DFT results

Q: What does r2SCAN give for orthorhombic VPd2Cu (Fmmm)?
A: The net spin moment is 0.0 Bohr magnetons per atom.

Q: What does PBEsol+SOC give for cubic MnGe (P213) (parallel spin alignment)?
A: The net spin moment is 0.9 Bohr magnetons per atom.
When MnGe (cubic B20 (FeSi type), P213) is measured, the saturation moment per atom is 1 μB (ceramic, high-field magnetisation).

Q: What does r2SCAN+rVV10 give for rhombohedral Fe2BiNbO6 (R3)?
A: The net spin moment is 0.8 Bohr magnetons per atom.

Q: What does HSE06 give for tetragonal ZnCoTe2 (P-4m2)?
A: The net spin moment is 0.0 Bohr magnetons per atom.

Task: estimate the WC result for tetragonal Pb4MnSe2Te3 (I4mm) (remark: not the ground state).
Answer: net spin moment 0.5 Bohr magnetons per atom

Task: estimate the LDA result for Ti3Co2Cu (P-3m1).
Answer: net spin moment 0.0 Bohr magnetons per atom

Task: estimate the SOGGA result for monoclinic TaNbVO6 (Cm) (parallel spin alignment).
Answer: net spin moment 0.3 Bohr magnetons per atom

Q: What does LDA give for orthorhombic RhFe3 (Pmmn)?
A: The net spin moment is 0.0 Bohr magnetons per atom.
Experimentally, Fe0.75Rh0.25 (alloy) has a saturation moment per atom of 2.39 μB (0 K).

Task: estimate the LDA result for FeAl (Pm-3m) (+1.5% shear strain between [001] and [110]).
Answer: net spin moment 0.3 Bohr magnetons per atom

Q: What does r2SCAN give for monoclinic RhCo2Ni8 (C2/m)?
A: The net spin moment is 0.9 Bohr magnetons per atom.

Q: What does TASK give for rhombohedral MnAlBSnO6 (R3)?
A: The net spin moment is 0.5 Bohr magnetons per atom.

Task: estimate the r2SCAN+rVV10 result for monoclinic TiMnTe4 (C2/m) (+1.6% biaxial (100) strain at constant perpendicular cell length).
Answer: net spin moment 0.6 Bohr magnetons per atom

Task: estimate the OFR2 result for trigonal AuAgCo2In2 (P3m1).
Answer: net spin moment 0.4 Bohr magnetons per atom

Task: estimate the r2SCAN result for wolframite-type FeNbO4.
Answer: net spin moment 0.8 Bohr magnetons per atom

Task: estimate the HSE06 result for trigonal CsScMnCl6 (P312) (fixed CsScMnBr6 cell).
Answer: net spin moment 0.6 Bohr magnetons per atom

Task: estimate the r2SCAN result for tetragonal TaMnIr2 (P4/mmm) (++− spin pattern).
Answer: net spin moment 0.3 Bohr magnetons per atom

Task: estimate the r2SCAN result for orthorhombic Mn3Au5 (Cmmm) (pressurized to 6 GPa).
Answer: net spin moment 1.6 Bohr magnetons per atom

Q: What does TASK give for D019 Fe3Ga (P63/mmc) (+2% uniaxial deformation along [0001], cell otherwise fixed)?
A: The net spin moment is 1.9 Bohr magnetons per atom.

Q: What does PBEsol give for monoclinic Cr3NiP4 (Cm)?
A: The net spin moment is 0.1 Bohr magnetons per atom.

Q: What does HSE06 give for Mn3Pt5 (P2/m) (-1% biaxial strain in the (001) plane)?
A: The net spin moment is 0.0 Bohr magnetons per atom.

Q: What does r2SCAN give for cubic Ba2UCrO6 (Fm-3m)?
A: The net spin moment is 0.4 Bohr magnetons per atom.

Q: What does PBEsol give for monoclinic NpSi2 (C2/c) (ε_[010] = +2.4%, uniaxial)?
A: The net spin moment is 0.0 Bohr magnetons per atom.

Q: What does PBEsol give for orthorhombic CrCu3 (Pmmn) (under biaxial strain of +1% in the (001) plane)?
A: The net spin moment is 0.0 Bohr magnetons per atom.

Q: What does rVV10 give for tetragonal Fe4IrPdGe2 (P-4m2)?
A: The net spin moment is 1.1 Bohr magnetons per atom.

Q: What does PBEsol give for rhombohedral CuGeO3 (R3c)?
A: The net spin moment is 0.2 Bohr magnetons per atom.

Task: estimate the HSE06 result for K4NiO4 (C2/m) (on the lattice of Rb4NiO4).
Answer: net spin moment 0.2 Bohr magnetons per atom

Q: What does LDA+SOC give for tetragonal La2CrIr3P4 (P-4m2)?
A: The net spin moment is 0.2 Bohr magnetons per atom.

Task: estimate the rVV10+U result for orthorhombic NiMoO4 (Cmcm) (parallel spin alignment).
Answer: net spin moment 0.3 Bohr magnetons per atom

Task: estimate the EV93 result for FeCoGa (P63/mmc).
Answer: net spin moment 1.1 Bohr magnetons per atom

Task: estimate the r2SCAN result for monoclinic RuNiCo4 (C2/m).
Answer: net spin moment 1.6 Bohr magnetons per atom

Task: estimate the optPBE-vdW result for tetragonal Rb2BaIrO4 (I-4m2) (fixed K2BaIrO4 cell).
Answer: net spin moment 0.0 Bohr magnetons per atom

Task: estimate the HSE12s result for Pd4CoNi4 (I4/mmm).
Answer: net spin moment 0.8 Bohr magnetons per atom